- Pt3CuAl2 (space group P4/mmm), on the lattice of Rh3CuAl2: r²SCAN average DOS within approximately ±0.2 eV of the Fermi level 0.351 states/eV per atom, direction-averaged Drude plasma frequency 6.878 eV, Drude ħω_p (ab-plane component) 6.912 eV, intraband plasma frequency ω_p (E ∥ c) 6.810 eV, ρ × λ (directional average) 8.754 10⁻¹⁶ Ω m², ρλ figure of merit for basal-plane transport 8.557 10⁻¹⁶ Ω m²
- rhombohedral Be2Zn3S2Se3 (space group R3m): r²SCAN directionally averaged hole effective mass (harmonic mean) 0.404 m_e
- tetragonal CsMgTlF4 (space group I4mm): PET-MAD-S 1.6 (machine-learned potential) lowest optical phonon frequency at Γ (imaginary shown as negative) 43.53 1/cm
- tetragonal LaAgAl6 (space group P4/mmm): r²SCAN 300 K lattice-scattering resistivity in the basal plane 22.34 μΩ·cm, ρ_c (phonon-limited, 300 K) 41.17 μΩ·cm, electron-phonon coupling strength λ 0.328, average distance an electron travels between collisions at 300 K 9.836 nm
- trigonal Ni9InSb2 (space group P-3m1): SOGGA11 average DOS within approximately ±0.4 eV of the Fermi level 0.894 states/eV per atom
- tetragonal Hf2WPd (space group P4/mmm): r²SCAN volume 18.1 A^3/atom
- cubic VNb3 (space group Fm-3m): HSE (remark: doubtful: it includes the strain energy of another functional's geometry) formation energy 0.07 eV per atom
- monoclinic RbPbH2 (space group C2): GGA-PBEsol lowest optical phonon frequency at Γ (imaginary shown as negative) 30.85 1/cm, direction-averaged optical dielectric constant 4.303, long-wavelength index of refraction (isotropic average) 2.074
- rutile HfO2, +2% biaxial strain in the (001) plane: HSE calculated bandgap energy 5.47 eV [measured: unstrained HfO2 (phase not stated): band gap 5.8 eV]
- BaCaPdCd (space group R3m): GGA-PBEsol volume 30.7 A^3/atom
- orthorhombic Ca2VO3 (space group Immm), +0.8% uniaxial strain along [010]: GGA-PBEsol calculated bandgap energy 1.04 eV
- MnPt2 (space group Immm): PET-OMat-S (machine-learned potential) (remark: not the ground state) bulk modulus B 125 GPa
- tetragonal ScZrZnCd (space group I4/mmm): r²SCAN volume 20.1 A^3/atom
- trigonal LuAu2AgGa2 (space group P-3m1): HSE (remark: doubtful: it includes the strain energy of another functional's geometry) formation energy -0.49 eV per atom
- Zn2CdHgS3Se (space group Amm2), +2.25% biaxial strain in the (100) plane, other dimensions held: ωB97X calculated bandgap energy 5.77 eV
- La6SbAs2Te3 (space group C2/m): N12 volume 31.4 A^3/atom
- W3GeSi2 (space group P4/mmm): LAK average DOS within approximately ±0.2 eV of the Fermi level 0.898 states/eV per atom
- hexagonal PF5 (space group P6_3/mmc): DFT-LDA calculated bandgap energy 7.23 eV
- α-Ga2O3 (space group R-3c): PET-OMAD-S (machine-learned potential) G_H 92.54 GPa, Young's modulus E in the Hill approximation 242.3 GPa, C11 373.5 GPa, C12 165.6 GPa, C13 127.8 GPa, C33 323.8 GPa [measured: Ga2O3 (R-3c): Young's modulus 283.4 GPa (film, (0001) face, nanoindentation); Ga2O3 (β, C2/m): shear modulus 88 GPa (single crystal)]
- V2MoO8 (space group Cmm2), +2% biaxial strain in the (001) plane, other dimensions held: GGA-PBEsol strain energy per atom 13.18 meV/atom, mean biaxial stress (tension positive) 7.888 GPa
- rhombohedral ordered CaTe0.25Se0.75 (space group R-3m): AM05 calculated minimum direct band gap 2.257 eV
- AsO (space group P-1): OFR2 average DOS within approximately ±0.4 eV of the Fermi level 0.130 states/eV per atom
- Mg4IrCuSn2 (space group P-6m2): GGA-PBEsol lowest optical phonon frequency at Γ (imaginary shown as negative) 61.72 1/cm
- monoclinic ordered Sr0.5Ca0.5AlSiO4F (space group C2): mBEEF directionally averaged hole effective mass (harmonic mean) 3.236 m_e